First-principles data

Task: estimate the AM05 result for monoclinic silver cadmium bismuth oxide (Ag3Cd2BiO6) [C2/m, no. 12].
Answer: near-Fermi-level density of states (DOS, window half-width ≈ 0.4 eV) 0.240 states/eV per atom

Task: estimate the DFT-PBEsol result for cubic K2SF6 [Fm-3m, no. 225].
Answer: bulk modulus 20 GPa

Q: What does TASK give for CaTiN2 [P4/nmm] (on the lattice of CaHfN2)?
A: The calculated E_gap is 1.63 eV.

Q: What does DFT-PBEsol give for Ga2Al2As2PSb [P2]?
A: The E_form is -0.30 eV/atom.

In experiments on MoN (P63mc), the volume is 10.01 Å³/atom (diffraction).
Task: estimate the DFT (LDA) result for WC-type MoN.
Answer: average volume per atom 9.7 Å3/atom

Q: What does r²SCAN+SOC give for orthorhombic calcium gallium silicide (CaGaSi) [Pmmm, no. 47]?
A: The average volume per atom is 21.4 Å3/atom.

Q: What does DFT-PBEsol give for tetragonal intermetallic HfCu4ZnAl2 [P4/mmm, no. 123] (remark: without LO-TO splitting)?
A: The highest optical phonon frequency at Γ is 300 cm⁻¹.

Q: What does DFT-PBEsol give for PoGa2Se4 [I4/m]?
A: The bulk modulus is 22 GPa.

Q: What does DFT-PBEsol give for BaPdZnIn [R3m] (on the lattice of BaAuZnIn)?
A: The near-Fermi-level density of states (DOS, window half-width ≈ 0.2 eV) is 0.588 states/eV per atom and the avg. Fermi velocity v_F is 4.569 10⁵ m/s.

Q: What does DFT (LDA) give for HfN [P63/mmc] (on the lattice of NbN)?
A: The near-Fermi-level density of states (DOS, window half-width ≈ 0.2 eV) is 0.276 states/eV per atom and the avg. Fermi velocity v_F is 5.779 10⁵ m/s.

Task: estimate the DFT-r2SCAN result for tetragonal SrHfO3 [I4/mcm, no. 140] (-0.75% equibiaxial strain in (110)) (remark: without LO-TO splitting).
Answer: highest optical phonon frequency at Γ 846 cm⁻¹

Q: What does DFT-PBEsol give for trigonal intermetallic In7Sn2 [P-31m, no. 162] (+1.6% equibiaxial strain in (11-20))?
A: The near-Fermi-level density of states (DOS, window half-width ≈ 0.2 eV) is 0.449 states/eV per atom, the strain energy E_s is 2.988 meV/atom and the mean biaxial stress (tension positive) is 1.274 GPa.

Q: What does r²SCAN+SOC give for Ba3SrSn2S8 [C2]?
A: The E_form is -1.69 eV/atom.

Task: estimate the DFT-HSE06 result for tetragonal Nb4C3N [P4/mmm, no. 123] (with the lattice vectors of Hf4C3N).
Answer: calculated E_gap 0.00 eV

Task: estimate the vdW-DF3-opt1 result for Sr2PtH4 [I4/mmm] (-2% biaxial strain in the (001) plane).
Answer: lowest optical phonon frequency at Γ (imaginary shown as negative) 92.40 cm⁻¹

Q: What does DFT-HSE06 give for orthorhombic scandium gallium aluminum nitride (ScGaAl2N4) [Pmm2, no. 25] (+1% equibiaxial strain in (001))?
A: The calculated smallest direct gap is 3.861 eV.

Q: What does DFT-r2SCAN give for orthorhombic scandium aluminum nitride (ScAl3N4) [Amm2, no. 38] (at 2 GPa)?
A: The maximum distance from N to its first-shell neighbors is 2.055 Å and the dilatation ΔV/V is -1.034 %.

Task: estimate the DFT-PBEsol result for Nb3MoCN2 [Imm2].
Answer: lowest optical phonon frequency at Γ (imaginary shown as negative) 119.4 cm⁻¹, total EPC strength λ 0.775 and electron MFP at 300 K 3.547 nm

Task: estimate the PBE0 result for tetragonal scandium gallium aluminum nitride (ScGa2AlN4) [P-42m, no. 111] (-0.8% equibiaxial strain in (100)).
Answer: calculated E_gap 4.54 eV

Q: What does DFT-HSE06 give for monoclinic zirconium titanium vanadium silicide (ZrTiVSi6) [Cm, no. 8]?
A: The near-Fermi-level density of states (DOS, window half-width ≈ 0.2 eV) is 0.340 states/eV per atom.

Q: What does DFT-PBEsol give for tetragonal intermetallic AgNiSn [P4/nmm, no. 129]?
A: The calculated E_gap is 0.00 eV.

Q: What does DFT-r2SCAN give for Al3InN4 [P-43m]?
A: The ε_s is 8.9.

Task: estimate the DFT-PBEsol result for monoclinic intermetallic Li6YLuBi4 [C2/m, no. 12].
Answer: lowest optical phonon frequency at Γ (imaginary shown as negative) 40.41 cm⁻¹

Q: What does PET-OMAD-S (machine-learned potential) give for Ag3SbS2Se2 [C2]?
A: The bulk modulus is 51 GPa.